When unstrained Zr3Al3C5 (P63/mmc) is measured, the band gap is 0 eV (metallic, no gap). Calculations on Zr3Al3C5 (space group P63/mmc) (-1.5% uniaxial strain along [1-100]) with revPBE yield a theoretical band gap Eg of 0.00 eV.

With GW (G₀W₀@PBE), we obtain for YScInN3 (space group P3m1) (-2% uniaxial strain along [0001]) a theoretical band gap Eg of 2.02 eV.

Calculations on InBPSb (space group Pmm2) with r²SCAN+rVV10 yield a N(E) within ~0.2 eV of EF of 0.445 states/eV per atom.

Calculations on ZrHfSi2 (space group Pmc2_1) with DFT (PBEsol) (remark: doubtful: it includes the strain energy of another functional's geometry) yield an E_f of -0.98 eV atom⁻¹.

With DFT (PBEsol), we obtain for HfMoCN (space group P3m1) (+1.5% biaxial strain in the (0001) plane) an a-axis lattice constant of 3.041 Å, a unit cell dimension c of 5.468 Å, a ρ of 11.39 g cm⁻³, a mean nearest-neighbour (NN) spacing of 2.197 Å, a shortest Mo–X distance (X in the first shell) of 2.160 Å and a largest Mo–ligand distance in the first coordination shell of 2.199 Å.

Experimentally, unstrained Cs2SnCl6 (Fm-3m) has a volume of 30.97 Å³/atom (diffraction). With PET-OMat-S (machine-learned potential), we obtain for vacancy-ordered double perovskite Cs2SnCl6 (space group Fm-3m) (-1.2% biaxial strain in the (001) plane) a V/N of 34.1 Å³/atom.

With DFT (PBE), we obtain for SiGe (space group Imm2) (-0.5% biaxial strain in the (001) plane) a V/N of 23.2 Å³/atom.

With DFT (PBEsol), we obtain for TiW (space group P2_1/m) (+0.5% biaxial strain in the (001) plane) a N(E) within ~0.2 eV of EF of 1.178 states/eV per atom, a mean Fermi speed of 3.352 10⁵ m/s, a total energy per atom referenced to zero strain of 0.625 meV per atom and an average in-plane stress (tensile positive) of 1.330 GPa.

Experimentally, LiTaO3 (R3c) has a smallest direct gap of 4.9 eV (298 K). With DFT (PBE), we obtain for LiTaO3 (space group Cmcm) a theoretical minimum direct energy gap of 3.731 eV.

With rev-vdW-DF2, we obtain for Co4GeSi3 (space group R3) (+2.4% shear strain between [0001] and [11-20]) a total energy per atom referenced to zero strain of 1.984 meV per atom and a shearing stress (τ) of 2.360 GPa.

With MACE-MPA-0 (machine-learned potential), we obtain for Co2Ir (space group I4/mmm) (remark: not the ground state; without LO-TO splitting) an ω_max(Γ) of 230 cm⁻¹.

With vdW-DF2, we obtain for In2GaAlP4 (space group R3m) a theoretical minimum direct energy gap of 0.794 eV.